With r²SCAN, we obtain for oxygen substituting for sulfur (O_S) (5-fold site) in Na2 Pd1 S2 (Cmc2₁) (1 in 20) a substitution energy of 0.12 eV. Calculations on Cs1 In2 K3 O8 Sc2 (C2/m) with HSE06 yield a calculated band gap of 4.17 eV. Calculations on a neutral missing zinc atom (V_Zn) (site 3 of 7) in S5 Te2 Zn7 (Cm) (28-atom cell, from the pure elements) with r²SCAN+D4 yield a formation energy of 3.20 eV. With PBEsol, we obtain for AuSnSb2 (I-42d) a density of states within about 0.2 eV of the Fermi level of 0.493 states/eV per atom. Calculations on a neutral missing fluorine atom (Va_F) in Ag1 F6 V1 (R3̄) (32-atom cell) with WC yield a net spin moment of the cell of 1 μB and a largest spin moment on one atom of 0.732 μB. With HISS, we obtain for a (001) film of Fe4Al3 (about 10 Å thick ({100} on the underlying cubic axes), with In for the outermost Al) a net magnetic moment of 1.61 μB per atom. Calculations on Au1 Cu1 Sr2 (P2₁/m) with WC yield a density of states within about 0.4 eV of the Fermi level of 0.504 states/eV per atom. With PBEsol, we obtain for Ca3 Zn4 (C2/m) a density of states within about 0.4 eV of the Fermi level of 0.681 states/eV per atom. In experiments on Br1 Eu1 O1 (P4/nmm), the volume is 20.57 Å³/atom (diffraction). With PBEsol, we obtain for Br1 Eu1 O1 (P4/nmm) a volume of 20.3 Å³ per atom. Measurements on bulk Ba2InO3F (P4/nmm) find a band gap of 4.28 eV (powder, diffuse reflectance). Calculations on the (100) surface of Ba2InO3F (P4/nmm) (10.4 Å film) with sX-LDA yield a calculated band gap of 2.54 eV. With LDA, we obtain for a slab cut parallel to the (100) plane of Au2 Cu8 Ge1 (about 13 Å thick (on the ordered crystal's own axes)) a work function of 5.23 eV. With MACE-MPA-0 (machine-learned potential), we obtain for Al1 Br2 Cl4 Ti1 (P1̄) an elastic Debye temperature of 297.5 K. With HSE06, we obtain for the (11-20) surface of PbCd2STe2 (P3m1) (9.3 Å film) a mean distance to the nearest neighbour of 2.691 Å, a distance between the film's outermost nuclei of 7.420 Å and a shortest distance between two atoms of 2.505 Å. With HSE06, we obtain for the (001) surface of BaSiO3 (P212121) (18.7 Å film) a mean distance to the nearest neighbour of 1.819 Å, a distance between the film's outermost nuclei of 16.58 Å and a shortest distance between two atoms of 1.587 Å. With PBEsol, we obtain for germanium substituting for bismuth (Ge_Bi) in a sheet of Bi1 Cu1 Zn1 (1 in 8) (remark: doubtful) a work function of 3.98 eV. With optB86b-vdW, we obtain for a (010)-oriented surface of Cd1 Mg1 Se2 (Cm) (10.6 Å film) an electron affinity of 4.19 eV.